At the DFT (PBEsol) level, the (010) surface of RhCoPt2 (C2/m) (8.1 Å film) shows a calculated bandgap energy of 0.00 eV.
According to PBE0@PBE, the (010) face of M'-yttrium tantalate (P2/c) (d_slab = 16.6 Å) has a calculated bandgap energy of 6.73 eV. As measured, YTaO4 (P2/c) has an optical gap of 5.1 eV (at an unstated temperature, from absorption and luminescence, on a powder).